Computed values

When AuMg4 in I4/mmm, No. 139 is calculated with MACE-MPA-0 (machine-learned potential), the lowest optical-branch frequency at the BZ center (negative for an imaginary mode) is 66.30 cm⁻¹.
When KGaO2 in Pna21, No. 33 is calculated with DFT (PBEsol), the V/N is 15.3 Å³/atom. Measurements on KGaO2 (Pbca) find a volume of 15.07 Å³/atom (diffraction).
When KBaV2O6 in Fm-3m, No. 225 is calculated with DFT (PBEsol) (remark: without LO-TO splitting), the highest phonon wavenumber at q = 0 (without LO–TO splitting) is 724 cm⁻¹.
We ran MACE-MPA-0 (machine-learned potential) on Ba3MgO4 in R-3c, No. 167 and found that its formation energy from the elements is -2.54 eV atom⁻¹.
When In2PtAg in P4/mmm is calculated with DFT (PBEsol), the formation energy from the elements is -0.19 eV atom⁻¹.
We ran DFT (r2SCAN) on CrWCu8 in P2/m and found that its ρ_calc is 10.27 g/cm^3, its avg. NN distance r_NN is 2.507 Å, its cell length a is 4.264 Å, its b-axis lattice constant is 2.677 Å, its cell length c is 10.58 Å and its ∠(a, c) of the conventional cell is 94.21 °.
We ran SCAN on V4Si3Ge in R3, No. 146 and found that its near-Fermi-level density of states (DOS, window half-width ≈ 0.2 eV) is 0.464 states/eV per atom.
When LaPdMnGe2 in I-4m2, No. 119 (pressure: 10 GPa) is calculated with DFT (PBEsol), the V/N is 17.3 Å³/atom.